Computed values

| Crystal | Space group | expt. | Method | G [GPa] | E-modulus [GPa] | Poisson's ratio ν | ρ [g/cm^3] | Bulk modulus [GPa] | Universal anisotropy factor A$_{U}$ |
|---|---|---|---|---|---|---|---|---|---|
| SrAuAl$_{2}$ | Cmcm, No. 63 | - | DFT-r2SCAN | 37.6 | 92.4 | 0.23 | 6.11 | 53.2 | 0.62 |
| perovskite CaNbO$_{3}$ | - | - | DFT-r2SCAN | 81.8 | 213 | 0.30 | 4.92 | 179 | 0.38 |
| Ca$_{3}$CoC$_{4}$ | C2/m, No. 12 | - | DFT-r2SCAN | 32.3 | 84.9 | 0.31 | 3.11 | 73.6 | 5.9 |
| Y$_{8}$IrAg$_{2}$ | C2/m, No. 12 | - | DFT-r2SCAN | 24.0 | 63.3 | 0.32 | 6.22 | 57.6 | 0.79 |
| Ga2AlSb3 | I-4m2 | - | r2SCAN+rVV10 | 33.8 | 84.6 | 0.25 | 5.13 | 56.4 | 0.43 |
| Y$_{2}$Sc$_{3}$Se$_{6}$ | C2/m, No. 12 | - | DFT-r2SCAN | 44.4 | 110 | 0.24 | 5.05 | 69.0 | 0.84 |
| CuCr$_{4}$S$_{8}$ | F$\bar{4}$3m, No. 216 | - | DFT-r2SCAN | 36.4 | 93.1 | 0.28 | 3.84 | 70.1 | 0.06 |
| SrPt$_{2}$AlSi | P4/nmm, No. 129 | - | DFT-r2SCAN | 34.5 | 94.1 | 0.37 | 9.33 | 116 | 1.3 |
| MgCu$_{4}$Al | F$\bar{4}$3m, No. 216 | - | DFT-r2SCAN | 40.5 | 110 | 0.35 | 6.34 | 124 | 0.48 |
| C$_{28}$H$_{34}$CdN$_{6}$O$_{10}$ | P$\bar{1}$, No. 2 | - | r2SCAN+rVV10 | 6.9 | 18.4 | 0.34 | 1.69 | 17.7 | 3.5 |
| chromium pentafluoride | P2$_{1}$, No. 4 | - | r2SCAN+U+rVV10 | 10.2 | 24.9 | 0.22 | 3.20 | 14.3 | 0.56 |
| MgS | P63mc | MgS (Fm-3m): bulk modulus 78.9 GPa (powder, high-pressure equation of state); MgS (cubic, Fm-3m): density 2.68 g/cm³ (298 K) | DFT-r2SCAN | 21.2 | 56.8 | 0.34 | 2.06 | 59.8 | 0.12 |
| CaCu$_{4}$Al | Cmmm, No. 65 | - | DFT-r2SCAN | 44.2 | 115 | 0.30 | 5.78 | 96.6 | 0.12 |
| FeSi-type RuSi | P213 | density 8.25 g/cm³ (FeSi type) | DFT-r2SCAN | 114 | 292 | 0.28 | 8.24 | 223 | 0.55 |
| SbCl3F2 | I-4 | - | r2SCAN+rVV10 | 5.2 | 13.4 | 0.30 | 3.09 | 11.1 | 3.0 |
| SrCa$_{3}$IrO$_{6}$ | C2, No. 5 | - | DFT-r2SCAN | 48.8 | 128 | 0.32 | 5.64 | 115 | 1.1 |
| MnPt12Sn3 | P4/mmm | - | DFT-r2SCAN | 71.1 | 193 | 0.36 | 17.9 | 222 | 0.14 |
| Hf$_{2}$Ge | I4/mcm, No. 140 | - | DFT-r2SCAN | 102 | 247 | 0.21 | 12.4 | 142 | 0.08 |
| Hg$_{2}$ZnTe$_{3}$ | Cc, No. 9 | - | r2SCAN+rVV10 | 16.6 | 44.5 | 0.34 | 7.28 | 46.1 | 1.0 |
| FeTaTe3 | P21/m | - | r2SCAN+rVV10 | 21.6 | 51.9 | 0.20 | 7.69 | 25.3 | 1.6 |
| Hf$_{3}$Fe$_{8}$Zn | R3m, No. 160 | - | DFT-r2SCAN | 71.4 | 183 | 0.28 | 10.4 | 142 | 0.62 |
| K3GaS3 | P21/c | - | r2SCAN+rVV10 | 8.5 | 22.7 | 0.34 | 2.48 | 22.5 | 2.6 |
| ScPd$_{6}$Al$_{5}$ | Cmmm, No. 65 | - | DFT-r2SCAN | 50.8 | 138 | 0.36 | 7.65 | 160 | 1.5 |
| La$_{2}$ZnGa$_{2}$ | C2/m, No. 12 | - | DFT-r2SCAN | 29.9 | 76.1 | 0.28 | 6.51 | 56.0 | 1.4 |
| Ba$_{3}$BiZr$_{2}$O$_{9}$ | P$\bar{3}$m1, No. 164 | - | DFT-r2SCAN | 84.1 | 211 | 0.26 | 6.76 | 145 | 0.14 |
| MgCrRh$_{6}$ | P4/mmm, No. 123 | - | DFT-r2SCAN | 107 | 275 | 0.29 | 10.4 | 215 | 0.64 |
| Zn$_{7}$Al | P$\bar{6}$m2, No. 187 | - | DFT-r2SCAN | 29.7 | 79.0 | 0.33 | 6.81 | 68.3 | 2.1 |
| Mg$_{8}$Rh$_{2}$Au | C2/m, No. 12 | - | DFT-r2SCAN | 27.1 | 71.4 | 0.32 | 5.00 | 63.6 | 3.0 |
| Mg$_{5}$MnS$_{6}$ | C2/m, No. 12 | - | DFT-r2SCAN | 55.5 | 135 | 0.22 | 2.90 | 80.7 | 0.01 |
| TiFe$_{2}$Ir | F$\bar{4}$3m, No. 216 | - | DFT-r2SCAN | 83.2 | 219 | 0.32 | 10.9 | 200 | 0.37 |
| silicon pyrophosphate | P6$_{3}$/m, No. 176 | SiP2O7 (AIII, monoclinic, P21/c): density 3.046 g/cm³ (single crystal, X-ray density, X-ray diffraction) | DFT-r2SCAN | 74.3 | 177 | 0.19 | 2.89 | 84.9 | 1.1 |
| Sc$_{2}$HfS$_{5}$ | Cmcm, No. 63 | - | DFT-r2SCAN | 29.9 | 78.0 | 0.30 | 3.76 | 62.3 | 0.74 |